Computed values

Crystal, Space group, Case, Functional, Remark, Result, experimental value
zirconium diselenide (ZrSe2), "Fm-3m, #225", -, PBE+D3(BJ), doubtful, N(E) within ~0.2 eV of E_F 0.477 states/eV per atom, -
MgB2Ge2, "Pnnm, #58", -, r2SCAN, -, volume 15.5 Å^3/atom, -
D022 TiAl3, I4/mmm, "-2.4% uniaxial strain along [110], other dimensions held", EAM (force field), doubtful: it relaxed to a cell whose proportions differ from the given one's by over 8%, frequency of the lowest Γ-point optical mode (negative values denote imaginary frequencies) 171.1 cm⁻¹, -
SnSi5Ge5C, "Pm, #6", -, PBEsol, -, volume 20.2 Å^3/atom, -
Cr3Co4B7, Cmcm, -, PBE, -, net spin moment 0.18 μ_B/atom, -
Y2Pt2AsSb, "R3m, #160", -, PBE, -, K_0 100 GPa, -
BiSb, Fm-3m, -, PBE+D3(BJ), doubtful, N(E) within ~0.2 eV of E_F 0.191 states/eV per atom, -
EuMnS2, "Pnma, #62", -, PBE+U, -, volume 22.9 Å^3/atom, -
Cd4SeTe3, "P3m1, #156", -, bond-order (force field), -, volume 32.3 Å^3/atom, -
HfZr3O8, Pm, -2.4% biaxial strain in the (001) plane, PBEsol, -, hole effective mass m_h* harmonically averaged over directions 1.874 m_0; strain energy per atom 12.70 meV/atom; half-trace of the in-plane stress tensor (compression negative) -7.393 GPa, -
Mg3CdZn2S6, "P3m1, #156", same cell size and shape as Mg3CdZn2Se6, revPBE, -, electron effective mass 0.19 m_0, -
HfZrGe2O8, "I-4m2, #119", "ε_biax = -4.5% in the (001) plane, all other strains zero", SevenNet-l3i5 (machine-learned potential), -, strain energy per atom 74.16 meV/atom; half-trace of the in-plane stress tensor (compression negative) -24.81 GPa, -
Al4N3F3, C2, "+2% biaxial strain in the (001) plane, other dimensions held", PBE, -, hole effective mass m_h* harmonically averaged over directions 2.141 m_0; half-trace of the in-plane stress tensor (compression negative) 6.095 GPa, -
titanium (Ti), "Fm-3m, #225", -, GFN1-xTB (tight binding), -, volume 18.3 Å^3/atom, Ti (P63/mmc): volume 17.66 Å³/atom (diffraction)
Mo3ReS8, "Pmm2, #25", (010)-plane biaxial strain: -1.6%, LDA, -, N(E) within ~0.4 eV of E_F 0.239 states/eV per atom, -
BaHfO2, "R3m, #160", -, LDA, doubtful, N(E) within ~0.2 eV of E_F 0.287 states/eV per atom, -
SrPbO2, "R-3m, #166", external pressure of 4 GPa, PBE, -, K_0 104 GPa, -
Heusler MnCo2Si, "Fm-3m, #225", -, r2SCAN, -, E_f -0.49 eV/atom, "formation enthalpy -169 kJ/mol, or -0.439 eV per atom (at 298 K, by direct synthesis calorimetry)"
Sc3B2N5, "C2/m, #12", -, PET-OMAD-S (machine-learned potential), -, frequency of the lowest Γ-point optical mode (negative values denote imaginary frequencies) -483.2 cm⁻¹, -
WMoP2I2, Pmc21, -4.5% biaxial strain in the (010) plane, r2SCAN+D3(BJ), -, N(E) within ~0.4 eV of E_F 0.522 states/eV per atom; strain energy per atom 55.70 meV/atom; half-trace of the in-plane stress tensor (compression negative) -9.073 GPa, -
InAl2Sb3, "P3m1, #156", -, PBEsol, -, K_0 50 GPa, -
MgLaLuO4, I4mm, -, MACE-MPA-0 (machine-learned potential), -, volume 12.7 Å^3/atom, -
Sn2Pb3Ge5, "I-4m2, #119", -, PBEsol, -, E_f 0.19 eV/atom, -
ZrVSe4, Pc, -, LAK, -, net spin moment 0.17 μ_B/atom, -
LuLaFe4, F-43m, -, PET-OMat-S (machine-learned potential), -, frequency of the lowest Γ-point optical mode (negative values denote imaginary frequencies) 115.6 cm⁻¹, -
ZrSi4Ge5, "I-4m2, #119", -, PBE, -, "mass per unit volume 4.030 g/cm³; average nearest-neighbor distance 2.451 Å; unit-cell edge length a 3.976 Å; lattice parameter c 29.55 Å; ⟨d_NN⟩ (Zr site, 4-fold coordination) 2.681 Å", -
Ni2AgCu3, "Pm, #6", (001)-plane biaxial strain: +1.2%, PBEsol, -, unit-cell edge length a 4.468 Å; cell parameter along the b axis 2.623 Å; lattice parameter c 6.212 Å; mass per unit volume 9.488 g/cm³; average nearest-neighbor distance 2.495 Å; minimum distance from Cu to its nearest neighbors 2.459 Å, -
RbKAs2F12, P-1, +0.8% biaxial strain in the (001) plane, PBEsol, -, unit-cell edge length a 5.040 Å; cell parameter along the b axis 5.043 Å; lattice parameter c 9.985 Å; mass per unit volume 3.398 g/cm³; average nearest-neighbor distance 1.905 Å; minimum distance from As to its nearest neighbors 1.751 Å, -
PZT 50/50 (Pb2ZrTiO6), "P4mm, #99", -, HSE06, -, calculated minimum direct energy gap 4.033 eV, -
CdZnSe2, R3m, -, PBEsol, -, volume 25.2 Å^3/atom, -
molybdenum mononitride (MoN), "P63/mmc, #194", "ε_biax = +2% in the (0001) plane, all other strains zero", PBEsol, -, N(E) within ~0.2 eV of E_F 0.395 states/eV per atom; strain energy per atom 20.34 meV/atom; half-trace of the in-plane stress tensor (compression negative) 15.72 GPa, -
ScCu2InO4, "C2/m, #12", (001)-plane biaxial strain: -3%, PBEsol, -, calculated minimum direct energy gap 1.518 eV, -